compound  symmetry  system  functional  remark  result  observed
ZrNbSi2As2  P4mm, tetragonal  -  DFT (r2SCAN)  -  phonon-induced electrical resistivity parallel to the basal plane at 300 K 18.27 micro-ohm cm; ρc (phonon-limited, 300 K) 72.52 micro-ohm cm; λep 0.380; electronic mean free path ℓ at 300 K 9.881 nm  -
yttrium hafnium boride YHfB4  P6/mmm, hexagonal  periodic 2/2 multilayer  DFT (r2SCAN)  -  phonon-induced electrical resistivity parallel to the basal plane at 300 K 11.54 micro-ohm cm; ρc (phonon-limited, 300 K) 24.12 micro-ohm cm; λep 0.329; electronic mean free path ℓ at 300 K 14.25 nm  -
intermetallic CoAuSn4  P4/mmm, tetragonal  -  DFT (r2SCAN)  -  phonon-induced electrical resistivity parallel to the basal plane at 300 K 18.96 micro-ohm cm; ρc (phonon-limited, 300 K) 17.96 micro-ohm cm; λep 0.348; electronic mean free path ℓ at 300 K 9.055 nm  -
Ti2Mo2Pt  I4/mmm  -  DFT (r2SCAN)  -  phonon-induced electrical resistivity parallel to the basal plane at 300 K 17.91 micro-ohm cm; ρc (phonon-limited, 300 K) 31.77 micro-ohm cm; λep 0.414; electronic mean free path ℓ at 300 K 7.924 nm  -
scandium aluminum gallium nitride Sc4AlGaN2  P-6m2, hexagonal  lattice fixed to that of Sc4InGaN2  DFT-PBEsol  -  phonon-induced electrical resistivity parallel to the basal plane at 300 K 27.97 micro-ohm cm; λep 0.670; electronic mean free path ℓ at 300 K 3.770 nm  -
Zr2CO  R-3m, rhombohedral  uniaxial strain ∥ [0001]: +1%, transverse dimensions constant  DFT (r2SCAN)  -  phonon-induced electrical resistivity parallel to the basal plane at 300 K 13.42 micro-ohm cm; ρc (phonon-limited, 300 K) 46.74 micro-ohm cm; λep 0.478; electronic mean free path ℓ at 300 K 7.394 nm  -
intermetallic Ti3Ru  P4/mmm, tetragonal  -  DFT (r2SCAN)  -  phonon-induced electrical resistivity parallel to the basal plane at 300 K 38.22 micro-ohm cm; ρc (phonon-limited, 300 K) 64.50 micro-ohm cm; λep 1.064; electronic mean free path ℓ at 300 K 2.363 nm  -
scandium titanium platinum nitride ScTi2PtN  I4/mcm, tetragonal  -  DFT (r2SCAN)  -  phonon-induced electrical resistivity parallel to the basal plane at 300 K 49.27 micro-ohm cm; ρc (phonon-limited, 300 K) 24.84 micro-ohm cm; λep 0.186; electronic mean free path ℓ at 300 K 8.489 nm  -
intermetallic MgSr2Al7  P-4m2, tetragonal  lattice fixed to that of MgLa2Al7  DFT (r2SCAN)  -  phonon-induced electrical resistivity parallel to the basal plane at 300 K 11.37 micro-ohm cm; ρc (phonon-limited, 300 K) 72.95 micro-ohm cm; λep 0.192; electronic mean free path ℓ at 300 K 19.89 nm  -
SrCaAuGa  R3m  on the lattice of SrCaRhGa  DFT-PBEsol  -  phonon-induced electrical resistivity parallel to the basal plane at 300 K 44.44 micro-ohm cm; ρc (phonon-limited, 300 K) 79.99 micro-ohm cm; λep 0.680; electronic mean free path ℓ at 300 K 3.374 nm  -
TiP-type ZrAs  -  5 GPa  DFT-PBEsol  -  phonon-induced electrical resistivity parallel to the basal plane at 300 K 24.68 micro-ohm cm; ρc (phonon-limited, 300 K) 35.09 micro-ohm cm; λep 0.203; electronic mean free path ℓ at 300 K 10.81 nm  ZrAs (P63/mmc) at ambient pressure: resistivity 393 μΩ cm (powder, 300 K, four-lead)
HfCuNi  I4mm  -  DFT (r2SCAN)  -  phonon-induced electrical resistivity parallel to the basal plane at 300 K 16.55 micro-ohm cm; ρc (phonon-limited, 300 K) 18.36 micro-ohm cm; λep 0.278; electronic mean free path ℓ at 300 K 10.04 nm  -
WC-type MoP  -  under biaxial strain of +0.5% in the (0001) plane  DFT (r2SCAN)  -  phonon-induced electrical resistivity parallel to the basal plane at 300 K 12.79 micro-ohm cm; ρc (phonon-limited, 300 K) 9.376 micro-ohm cm; λep 0.281; electronic mean free path ℓ at 300 K 10.37 nm  -
ZrGe  P63/mmc  -  DFT (r2SCAN)  -  phonon-induced electrical resistivity parallel to the basal plane at 300 K 28.73 micro-ohm cm; ρc (phonon-limited, 300 K) 21.57 micro-ohm cm; λep 0.233; electronic mean free path ℓ at 300 K 11.87 nm  ZrGe (Pnma): resistivity 61.8 μΩ cm (298 K)
intermetallic LaCu2Zn3  P6/mmm, hexagonal  -  DFT (r2SCAN)  -  phonon-induced electrical resistivity parallel to the basal plane at 300 K 20.14 micro-ohm cm; ρc (phonon-limited, 300 K) 16.57 micro-ohm cm; λep 0.430; electronic mean free path ℓ at 300 K 6.794 nm  -
Mg3Ir2Ag  P4/mmm  -  DFT (r2SCAN)  -  phonon-induced electrical resistivity parallel to the basal plane at 300 K 6.197 micro-ohm cm; ρc (phonon-limited, 300 K) 6.357 micro-ohm cm; λep 0.176; electronic mean free path ℓ at 300 K 23.02 nm  -
Sc3Pd2Au  P4/mmm  -  DFT (r2SCAN)  doubtful  phonon-induced electrical resistivity parallel to the basal plane at 300 K 17.69 micro-ohm cm; ρc (phonon-limited, 300 K) 25.34 micro-ohm cm; λep 0.564; electronic mean free path ℓ at 300 K 4.710 nm  -
intermetallic Zr2MgIn  I4/mmm, tetragonal  -  DFT (r2SCAN)  -  phonon-induced electrical resistivity parallel to the basal plane at 300 K 26.33 micro-ohm cm; ρc (phonon-limited, 300 K) 63.51 micro-ohm cm; λep 0.497; electronic mean free path ℓ at 300 K 4.654 nm  -
YAg2Al  P63/mmc  -  DFT-PBEsol  -  phonon-induced electrical resistivity parallel to the basal plane at 300 K 19.32 micro-ohm cm; ρc (phonon-limited, 300 K) 38.54 micro-ohm cm; λep 0.424; electronic mean free path ℓ at 300 K 6.110 nm  -
Ti2NSb  R3m  -  DFT (r2SCAN)  -  phonon-induced electrical resistivity parallel to the basal plane at 300 K 20.52 micro-ohm cm; ρc (phonon-limited, 300 K) 28.07 micro-ohm cm; λep 0.457; electronic mean free path ℓ at 300 K 5.809 nm  -
intermetallic YZrNi4Al2  P-6m2, hexagonal  lattice fixed to that of ScZrNi4Al2  DFT (r2SCAN)  -  phonon-induced electrical resistivity parallel to the basal plane at 300 K 19.47 micro-ohm cm; ρc (phonon-limited, 300 K) 36.01 micro-ohm cm; λep 0.382; electronic mean free path ℓ at 300 K 5.176 nm  -
intermetallic NbW5Ta2  I4/mmm, tetragonal  lattice fixed to that of NbW5Mo2  DFT-PBEsol  -  phonon-induced electrical resistivity parallel to the basal plane at 300 K 3.384 micro-ohm cm; ρc (phonon-limited, 300 K) 3.346 micro-ohm cm; λep 0.193; electronic mean free path ℓ at 300 K 24.73 nm  -
ruthenium gallium phosphide Ru2GaP  P4/mmm, tetragonal  lattice fixed to that of Ru2AlP  DFT-PBEsol  -  phonon-induced electrical resistivity parallel to the basal plane at 300 K 4.989 micro-ohm cm; ρc (phonon-limited, 300 K) 7.593 micro-ohm cm; λep 0.216; electronic mean free path ℓ at 300 K 23.84 nm  -
intermetallic PtAl  P3m1, trigonal  -  DFT (r2SCAN)  -  phonon-induced electrical resistivity parallel to the basal plane at 300 K 16.32 micro-ohm cm; ρc (phonon-limited, 300 K) 23.19 micro-ohm cm; λep 0.411; electronic mean free path ℓ at 300 K 9.544 nm  PtAl (cubic chiral B20 (FeSi type), P213): resistivity 51 μΩ cm (single crystal, 300 K, electrical transport)
vanadium indium aluminum carbide V4InAlC2  P-6m2, hexagonal  -  DFT (r2SCAN)  -  phonon-induced electrical resistivity parallel to the basal plane at 300 K 20.21 micro-ohm cm; ρc (phonon-limited, 300 K) 56.05 micro-ohm cm; λep 0.339; electronic mean free path ℓ at 300 K 5.364 nm  -
intermetallic VTa2  I4/mmm, tetragonal  -  DFT-PBEsol  -  phonon-induced electrical resistivity parallel to the basal plane at 300 K 20.30 micro-ohm cm; ρc (phonon-limited, 300 K) 29.80 micro-ohm cm; λep 1.067; electronic mean free path ℓ at 300 K 2.317 nm  -
Nb2Ni2GeSi  P4mm, tetragonal  -  DFT (r2SCAN)  -  phonon-induced electrical resistivity parallel to the basal plane at 300 K 45.38 micro-ohm cm; ρc (phonon-limited, 300 K) 17.09 micro-ohm cm; λep 0.379; electronic mean free path ℓ at 300 K 4.180 nm  -
intermetallic Zn3Cu  P63/mmc, hexagonal  -  DFT-PBEsol  -  phonon-induced electrical resistivity parallel to the basal plane at 300 K 3.804 micro-ohm cm; ρc (phonon-limited, 300 K) 3.575 micro-ohm cm; λep 0.270; electronic mean free path ℓ at 300 K 23.05 nm  -
titanium aluminum carbide TiAlC2  P-6m2, hexagonal  -  DFT-PBEsol  -  phonon-induced electrical resistivity parallel to the basal plane at 300 K 69.82 micro-ohm cm; ρc (phonon-limited, 300 K) 21.89 micro-ohm cm; λep 0.929; electronic mean free path ℓ at 300 K 2.380 nm  -
Zr3NiPdCuAl3  P-6  -  DFT (r2SCAN)  -  phonon-induced electrical resistivity parallel to the basal plane at 300 K 118.8 micro-ohm cm; ρc (phonon-limited, 300 K) 33.56 micro-ohm cm; λep 0.307; electronic mean free path ℓ at 300 K 4.615 nm  -
magnesium lanthanum silicide Mg4LaSi3  P4/mmm, tetragonal  -  DFT (r2SCAN)  -  phonon-induced electrical resistivity parallel to the basal plane at 300 K 41.74 micro-ohm cm; ρc (phonon-limited, 300 K) 19.05 micro-ohm cm; λep 0.268; electronic mean free path ℓ at 300 K 9.666 nm  -
yttrium hafnium niobium silicide Y2HfNbSi2  P-4m2, tetragonal  lattice fixed to that of Y2TaNbSi2  DFT (r2SCAN)  -  phonon-induced electrical resistivity parallel to the basal plane at 300 K 53.66 micro-ohm cm; ρc (phonon-limited, 300 K) 115.3 micro-ohm cm; λep 0.374; electronic mean free path ℓ at 300 K 3.915 nm  -